First-principles data

compound  symmetry  method  result  experiment
C3In3Nb2Ti4  No. 15  r²SCAN  DOS(EF) 0.43 per eV per atom  -
C6H10N2S2  No. 15  r2SCAN+rVV10  average C Bader charge 0.29 e; average H Bader charge 0.07 e; average N Bader charge -1.26 e; average S Bader charge 0.03 e  -
AgSScSe  No. 160  r²SCAN  rigidity modulus 20.4 GPa; Young's modulus 55.7 GPa; transverse contraction ratio 0.37; ρ_calc 4.90 g/cc; bulk modulus under hydrostatic loading 67.9 GPa; universal elastic anisotropy index 1.9  -
Ag5AlAu6  No. 65  r²SCAN  Ag 4d contribution to N(EF) in states per eV per Ag atom 0.047; Au 5d contribution to N(EF) in states per eV per Au atom 0.089; Al 3p contribution to N(EF) in states per eV per Al atom 0.47  -
1212-type Ba2Cu2O7TlY  -  r2SCAN+U  maximum local spin magnetic moment μ_spin within a sphere 0.58 μ_B  ordered moment = 0.52 μB (powder, for Cu, neutron diffraction)
CoPtZn2  No. 225  r²SCAN  free-carrier plasma frequency 5.45 eV; √⟨v_F²⟩ 7.55 ×10⁵ m/s; interconnect figure of merit ρλ 12.9 ×10⁻¹⁶ Ω m²  -
Ca2YCu  P4mm  r²SCAN  enthalpy of formation -0.04 eV atom⁻¹  -
C12H15NO5S  P21  r²SCAN  Eg (r2SCAN, no SOC) 4.63 eV  -
Ir3Ti2Y  No. 123  r²SCAN  bulk modulus B0 191 GPa  -
AuCu2Ga  No. 123  r²SCAN  product of resistivity and electron mean free path along the least favourable axis 8.57 ×10⁻¹⁶ Ω m²  -
Bi3InTe6  No. 36  r2SCAN+rVV10  average Bi Bader charge 0.84 e; average In Bader charge 0.79 e; average Te Bader charge -0.55 e  -
K3TeI7  Cm  r2SCAN+rVV10  enthalpy of formation -0.94 eV atom⁻¹  -
AlSi2Te6  No. 15  r2SCAN+rVV10  DOS(EF) 0.29 per eV per atom  -
Cl8H5N6O2P5  No. 2  r2SCAN+rVV10  density-of-states mass of conduction electrons 6.3 m_0; effective density of states at the conduction band edge at room temperature 4e+20 per cm³; E_CB2 − E_CB1 0.01 eV; effective hole mass for density of states calculations 14 m_0; effective valence band density of states (300 K) 1.3e+21 per cm³; energy separation between the two highest valence bands 0.00 eV  -
SSe3Zr2  No. 31  r2SCAN+rVV10  enthalpy of formation -1.62 eV atom⁻¹  -
C12H20N2O6  No. 2  r2SCAN+rVV10  K/G 1.96; longitudinal sound velocity 4.22 km/s; vt 2.33 km/s; Debye-averaged speed of sound 2.59 km/s; T_Debye 386 K; amorphous limit of the lattice thermal conductivity 1.2 W/m·K  -